We ran r2SCAN on pyrochlore V$_{2}$Lu$_{2}$O$_{7}$ and found that its spin polarisation of the electronic states near the Fermi level is 99.98 % and its maximum spin magnetic moment on a single atom is 1.012 Bohr magnetons. As measured, it has an ordered moment of 0.97 μB (powder, for V, 5 K, SQUID saturation moment per V).
We ran AM05 on Ti$_{3}$Ge (Pm-3n, #223) and found that its N(E) within ~0.2 eV of E$_{F}$ is 1.498 states/eV per atom.